First-principles data

formula	space group	system	functional	remark	result	expt.
ordered Ba0.5Sr0.5TiO3	No. 107	shear strain of +4.5% between the [001] and [100] directions	DFT-LDA	-	hole mass (harmonic mean over directions) 1.135 m_e	-
Ta2O5	No. 8	shear strain of +3% between the [100] and [010] directions	DFT (PBEsol)	-	hole mass (harmonic mean over directions) 2.277 m_e; energy relative to the unstrained cell 2.607 meV/atom; shear stress 2.118 GPa	-
ordered In0.5GaAl0.5O3	No. 8	biaxial ε∥ = +1.6%, (001) plane	DFT (PBEsol)	doubtful	hole mass (harmonic mean over directions) 1.758 m_e	-
MnO2	P42nm	-0.5% uniaxial strain along [110]	DFT (PBE)	-	hole mass (harmonic mean over directions) 2.120 m_e; largest spin moment on one atom 2.212 μB; energy relative to the unstrained cell 0.300 meV/atom; uniaxial stress, positive in tension -2.017 GPa	unstrained MnO2 (rutile, P42/mnm): ordered moment 2.34 μB (for Mn, neutron scattering)
antifluorite Be2C	-	-1.5% [111] uniaxial strain	r2SCAN meta-GGA	-	hole mass (harmonic mean over directions) 0.297 m_e; energy relative to the unstrained cell 2.339 meV/atom; uniaxial stress, positive in tension -7.578 GPa	-
ordered Ba0.5Sr0.5HfO3	No. 44	same cell size and shape as BaSrTi2O6	DFT (PBEsol)	-	hole mass (harmonic mean over directions) 0.779 m_e	-
In6Ga2Se5S3	P3m1	+3% uniaxial strain along [1-100]	GLLB-SC	-	hole mass (harmonic mean over directions) 0.226 m_e	-
SrBi2TiO6	No. 155	-	AM05	-	hole mass (harmonic mean over directions) 0.566 m_e	-
ScNbO4	P21	on the lattice of YNbO4	DFT (PBE)	doubtful	hole mass (harmonic mean over directions) 2.146 m_e	-
Ca4NSbBr2	No. 119	P = 4 GPa	DFT (PBEsol)	doubtful	hole mass (harmonic mean over directions) 0.806 m_e	-
ScCu2InO4	No. 12	biaxial ε∥ = -3%, (001) plane	DFT (PBE)	doubtful	hole mass (harmonic mean over directions) 2.882 m_e	-
CdInAlO4	No. 74	-	optB86b-vdW	doubtful	hole mass (harmonic mean over directions) 1.414 m_e	-
cubic SrTiO3	No. 221	biaxial ε∥ = -1%, (001) plane	r2SCAN meta-GGA	doubtful	hole mass (harmonic mean over directions) 1.188 m_e	-
ordered BaZr0.5Ti0.5O3	No. 225	+1.5% [110] uniaxial strain	DFT (PBE)	-	hole mass (harmonic mean over directions) 1.218 m_e; energy relative to the unstrained cell 2.431 meV/atom; uniaxial stress, positive in tension 3.671 GPa	-
Cs2HgTe2	No. 55	same cell size and shape as Cs2HgSe2	DFT (PBEsol)	doubtful	hole mass (harmonic mean over directions) 1.258 m_e	-
LaScO3	No. 167	same cell size and shape as LaLuO3	PW91	-	hole mass (harmonic mean over directions) 0.871 m_e	-
Mg4CaO5	No. 71	-	DFT-LDA	-	hole mass (harmonic mean over directions) 0.822 m_e; shear modulus (Hill average) 116.3 GPa; Young's modulus (Hill average) 281.0 GPa; Poisson's ratio (Hill average) 0.208; longitudinal speed of sound in a polycrystal 9.311 km/s	-
ordered In0.5Al0.5N	No. 156	-	LAK	-	hole mass (harmonic mean over directions) 0.541 m_e	-
Mg4PbSiO8	No. 216	-	DFT (PBEsol)	doubtful	hole mass (harmonic mean over directions) 3.485 m_e	-
rock-salt RbBr	-	under biaxial strain of +3% in the (110) plane, other dimensions fixed	DFT (PBEsol)	-	hole mass (harmonic mean over directions) 1.510 m_e; energy relative to the unstrained cell 4.127 meV/atom; mean in-plane stress, positive in tension 0.865 GPa	-
Sc2Cd3SnO8	No. 8	+3% [001] uniaxial strain	r2SCAN meta-GGA	-	hole mass (harmonic mean over directions) 4.056 m_e; energy relative to the unstrained cell 3.758 meV/atom; uniaxial stress, positive in tension 3.091 GPa	-
YLuAl2O6	No. 164	under uniaxial strain of +3.6% in the [0001] direction, other dimensions fixed	SCAN	-	hole mass (harmonic mean over directions) 1.319 m_e; energy relative to the unstrained cell 12.62 meV/atom; uniaxial stress, positive in tension 9.717 GPa	-
ZnSnO3	No. 155	-	PBE+D3(BJ)	-	hole mass (harmonic mean over directions) 1.718 m_e; shear modulus (Hill average) 53.28 GPa; Young's modulus (Hill average) 143.0 GPa; elastic constant C11 251.4 GPa; elastic constant C12 135.5 GPa	-
brannerite-type ZnV2O6	-	-2.4% [010] uniaxial strain	r2SCAN meta-GGA	-	hole mass (harmonic mean over directions) 1.314 m_e	-